DFT results

PBEsol predicts that NaCl-type SeSn (uniaxial [111] strain of -1.5%) has a lowest zone-centre optic mode frequency (negative when imaginary) of 36.44 cm^-1.
As measured, BaCaF6Sr (alloy, Fm-3m) has a refractive index of 1.4458 (at 1539 nm, prism critical-angle refractometry). GAM gives BaCaF<sub>6</sub>Sr in Imm2 a one-third of the trace of the high-frequency dielectric tensor of 2.270 and a static refractive index n(0) averaged over directions of 1.507.
PBEsol gives AlMo<sub>4</sub> in I4/m a mean density of states in a window of roughly ±0.2 eV centred on E<sub>F</sub> of 0.561 states/eV per atom, an isotropic shear modulus μ (Hill approximation) of 113.3 GPa, a Hill Young's modulus E<sub>H</sub> of 293.1 GPa, an elastic constant C<sub>11</sub> of 382.2 GPa, an elastic constant C<sub>12</sub> of 150.5 GPa and an elastic constant C<sub>13</sub> of 169.8 GPa.
r2SCAN predicts that La5YMo2O12 in P1 (remark: not the ground state) has an atomic volume of 15.9 Å^3/atom.
PET-OMat-S (machine-learned potential) gives La<sub>2</sub>Ni in I4/mcm a lowest zone-centre optic mode frequency (negative when imaginary) of -31.65 cm^-1.
PET-MAD-S 1.6 (machine-learned potential) gives CdPb<sub>2</sub>S<sub>5</sub>Sn<sub>2</sub> in R-3m (under biaxial strain of +1.5% in the (0001) plane, other dimensions fixed) an energy relative to the unstrained structure of 4.406 meV atom⁻¹ and a mean in-plane stress (negative in compression) of 1.858 GPa.
PBEsol predicts that CdMgO<sub>3</sub>Zn in P3m1 has a lowest zone-centre optic mode frequency (negative when imaginary) of 46.60 cm^-1, an orientation-averaged phonon thermal conductivity at 300 K of 15.44 W/m·K, a lattice thermal conductivity κ<sub>⊥</sub> (normal to c) at 300 K of 19.24 W/m·K, a c-axis κ<sub>lat</sub> at 300 K of 7.844 W/m·K and an average lattice thermal conductivity of the isotopically pure crystal at 300 K of 16.38 W/m·K.
HSE06 gives GaSiSrZn<sub>2</sub> in I4mm (uniaxial strain ∥ [100]: +2.4%, transverse dimensions constant) a lowest zone-centre optic mode frequency (negative when imaginary) of 80.43 cm^-1.
GW (G₀W₀@r2SCAN) gives Al<sub>2</sub>S<sub>4</sub>Sr in I422 (-1.6% (110) biaxial strain) a computed direct band gap of 5.704 eV.
PBEsol gives Ge<sub>3</sub>SeTe<sub>2</sub> in Immm a heat of formation of -0.12 eV atom⁻¹.
mBEEF gives LaPtAs in P63/mmc (remark: doubtful) a mean density of states in a window of roughly ±0.2 eV centred on E<sub>F</sub> of 0.303 states/eV per atom.
PET-OMAD-S (machine-learned potential) predicts that Ca2Zn2SiGe in P-6m2 has an isotropic shear modulus μ (Hill approximation) of 42.86 GPa, a Hill Young's modulus E<sub>H</sub> of 101.7 GPa, an elastic constant C<sub>11</sub> of 155.2 GPa, an elastic constant C<sub>12</sub> of 29.52 GPa, an elastic constant C<sub>13</sub> of 30.17 GPa and an elastic constant C<sub>33</sub> of 54.57 GPa.
r2SCAN gives NiAuIn in Imma (+2% uniaxial strain along [010]) an atomic volume of 18.4 Å^3/atom.
r2SCAN gives NaO<sub>3</sub>Os in R-3c a lowest zone-centre optic mode frequency (negative when imaginary) of 98.01 cm^-1.
HSE06 gives Al<sub>2</sub>CuTi in Imm2 (keeping the CoCuAl<sub>2</sub> lattice) a computed energy band gap of 0.00 eV.
LDA predicts that SeV<sub>2</sub> in P4/nmm has an atomic volume of 14.9 Å^3/atom.
PBEsol gives MoNbTi<sub>4</sub> in P3m1 (remark: without LO-TO splitting) a highest optical phonon frequency at Γ of 260 cm^-1.
DD-PBE0 predicts that AlBN<sub>2</sub> in R3m (under biaxial strain of +3% in the (0001) plane, other dimensions fixed) has a computed energy band gap of 4.82 eV.
PBEsol gives In2Ga2N3Sb in Pm a θ<sub>D</sub>^el of 312.3 K.
vdW-DF2 predicts that Ti<sub>2</sub>W in I4/mmm (-1.5% (001) biaxial strain) (remark: without LO-TO splitting) has a highest optical phonon frequency at Γ of 253 cm^-1.
r2SCAN+D3(BJ) gives HfPtS<sub>4</sub> in P-3m1 (+1% (0001) biaxial strain) an energy relative to the unstrained structure of 2.590 meV atom⁻¹ and a mean in-plane stress (negative in compression) of 1.995 GPa.
HSE06 gives Au<sub>4</sub>P<sub>2</sub>Sr in R-3m (remark: without LO-TO splitting) a highest optical phonon frequency at Γ of 240 cm^-1.
In experiments on IrTi (P4/mmm), the volume is 14.74 Å³/atom (diffraction). r2SCAN+rVV10 gives L10 IrTi an atomic volume of 14.7 Å^3/atom.
r2SCAN predicts that AuLiO<sub>4</sub>Sr<sub>2</sub> in P4/mmm has a crystallographic density D<sub>x</sub> of 6.613 g cm⁻³, an average nearest-neighbour interatomic distance of 2.172 Å, a cell parameter a of 5.709 Å, a unit-cell edge length c of 3.414 Å and an average of the 4 shortest interatomic distances from the Au site of 2.014 Å.